First-principles data

Within PBE+D4, ordered In0.5GaAl0.5O3 (Cm) (+0.8% equibiaxial strain in (001)) (remark: doubtful) is found to have a reciprocal of the direction-averaged inverse hole effective mass of 6.311 m_e.
Within GGA-PBEsol, Zr2HfS6 (P-3m1) is found to have an a-axis length of 4.686 Å, a lattice parameter c of 8.693 Å, a ρ of 5.558 g/cc, a mean NN distance of 2.532 Å, a minimum distance from Zr to its nearest neighbors of 2.537 Å and a longest Zr bond length in the first coordination shell of 2.732 Å.
Within LDA, Mn2YBaO5 (P4/mmm) (AFM, alternating (001) planes) is found to have a total magnetic moment per atom of 0.00 μ_B/atom. Experimentally, Mn2YBaO5 (P4/nmm) has a saturation moment per atom of 0.1056 μB (powder, magnetization).
HfSiC2 (P3m1) was studied in PET-OMat-S+D3(BJ) (machine-learned potential), where its min. optical phonon freq. at Γ (imag. as negative) equals 34.35 cm^-1.
CsCl-type CsI (Pm-3m) was studied in GGA-PBEsol, where its atomic volume equals 43.8 Å³ per atom. In the lab, it shows a volume of 47.62 Å³/atom (diffraction).
ordered W0.5Mo0.5GeSi (C2/m) (+1.5% biaxial (010) strain at constant perpendicular cell length) was studied in GGA-PBE, where its electronic density of states near the Fermi level (within about 0.2 eV) equals 0.172 states/eV per atom.
hcp zirconium was studied in GGA-PBEsol (remark: without LO-TO splitting), where its highest phonon wavenumber at q = 0 (without LO–TO splitting) equals 162 cm^-1.
ZnSnO2 (P4mm) (at a pressure of 2 GPa) was studied in PBE+D3(BJ), where its atomic volume equals 15.0 Å³ per atom.
ordered HgS0.5Se0.5 (P3m1) (uniaxial [0001] strain of +0.5%) was studied in rev-vdW-DF2, where its strain-induced change in total energy equals 0.114 meV per atom and its applied uniaxial stress (σ > 0 for tension) equals 0.262 GPa.
BiBaLi (P-6m2) was studied in MACE-MPA-0 (machine-learned potential), where its c44 equals 8.49 GPa, its VRH Poisson's ratio equals 0.269, its v_L (polycrystal) equals 2.704 km/s, its v_t (polycrystal) equals 1.521 km/s and its θ_D from the mean sound velocity equals 154.6 K.
CuPt-type In0.5Ga0.5P (uniaxial [0001] strain of +1.5%) was studied in GGA-PBEsol, where its atomic volume equals 22.9 Å³ per atom.
B2 FeCo was studied in AM05 (remark: doubtful: it includes the strain energy of another functional's geometry), where its E_form equals -0.02 eV per atom.
Within r²SCAN, tetragonal BIT (initial symmetry I4/mmm) is found to have a calculated lowest direct band-gap energy E_dir of 2.576 eV.
Within revPBE+D3(BJ), 4H-zinc(II) sulfide (-1.5% equibiaxial strain in (0001)) is found to have a strain-induced change in total energy of 5.094 meV per atom.
Within r2SCANh, Ge5Si (P-3m1) (-1% equibiaxial strain in (0001)) is found to have a calculated electronic band gap of 0.78 eV.
Ta2EuLi2O7 (I4/mmm) was studied in PBE+U, where its E_form equals -3.21 eV per atom.
Within GGA-PBE, Zn2MgO3 (P63mc) is found to have an E_form of -1.85 eV per atom.
A sheet of AlN (-1.6% biaxial strain in its plane) was studied in HSE, where its ionization potential equals 6.15 eV.
In3AsSb2 (I-4m2) was studied in PET-OMAD-S (machine-learned potential), where its atomic volume equals 32.4 Å³ per atom.
Within SevenNet-0 (machine-learned potential), Mo2WTaN2 (P21/m) is found to have a min. optical phonon freq. at Γ (imag. as negative) of 55.67 cm^-1.
Within HSE06@PBE, β-SnF2 (P212121) (+2% uniaxial strain along [100]) is found to have a calculated lowest direct band-gap energy E_dir of 4.854 eV.
Within MS2, ordered Sn0.125Ge0.875 (P3m1) (-1.5% equibiaxial strain in (0001)) is found to have a calculated electronic band gap of 0.00 eV. In experiments on Sn0.125Ge0.875 (alloy, Fd-3m), the band gap is 0.44 eV (film, 295 K, micro-photoluminescence peak of the direct band-edge emission).
WTaC2 (R-3m) (uniaxial [1-100] strain of -0.8%) was studied in GGA-PBE, where its electronic density of states near the Fermi level (within about 0.2 eV) equals 0.366 states/eV per atom, its avg. Fermi velocity v_F equals 7.667 10⁵ m/s, its strain-induced change in total energy equals 0.997 meV per atom and its applied uniaxial stress (σ > 0 for tension) equals -3.862 GPa.
WSnS2Se2 (Cm) was studied in LDA, where its electronic density of states near the Fermi level (within about 0.2 eV) equals 0.257 states/eV per atom.